* K4I3Cl (Pm-3m): PET-OMAD-S (machine-learned potential) E_form -1.65 eV per atom
* rock-salt TiC (Fm-3m), at 3 GPa: DFT-PBEsol volume per atom 9.8 Å3/atom; vs experiment: TiC (Fm-3m) at ambient pressure: volume 10.13 Å³/atom (diffraction)